Calculated properties

Compound, Symmetry, Case, Functional, Remark, Result, observed
Li2Fe3TeO8, "P63mc, hexagonal", (0001) plane strained biaxially by +2.25%, r²SCAN, -, magnetic moment per atom 1.00 μB per atom, -
NaGa4, "I4/mmm, tetragonal", (001) plane strained biaxially by -3.6%, PBEsol, doubtful, mean atomic volume 18.8 Å^3/atom, unstrained NaGa4 (I4/mmm): volume 20.17 Å³/atom (diffraction)
Sr2OCl2, "Cmmm, orthorhombic", -, r²SCAN, -, electron band mass 0.62 m_e, -
Cd2HgSSe2, I-4m2, -, LDA, doubtful: it includes the strain energy of another functional's geometry, heat of formation -0.44 eV atom⁻¹, -
Bi2ScAlO6, P4/mmm, -, PBE, -, heat of formation -2.04 eV atom⁻¹, -
strontium titanate, "Pm-3m, cubic", keeping the SrSnO3 lattice, PBEsol, -, average nearest-neighbor distance 2.196 Å; ⟨d⟩ from the Ti site to its 6 NNs 2.028 Å, -
CrB-type HfAl, Cmcm, at 5 GPa, r²SCAN, -, a-axis lattice constant 3.193 Å; length of lattice vector b 10.70 Å; lattice parameter c 4.222 Å; ρ 9.465 g/cm3; average nearest-neighbor distance 2.707 Å; distance from hafnium to the closest atom in its first coordination shell 2.828 Å, "HfAl (Bf type, Cmcm) at ambient pressure: density 8.97 g/cm³ (powder, directly measured density); HfAl (Cmcm): a = 3.253, b = 10.831, c = 4.282 Å (quoted from Edshammar, on the paper's own axes)"
Ge3C, "C2/m, monoclinic", (010) plane strained biaxially by -1%, PBE, -, mean atomic volume 17.2 Å^3/atom, -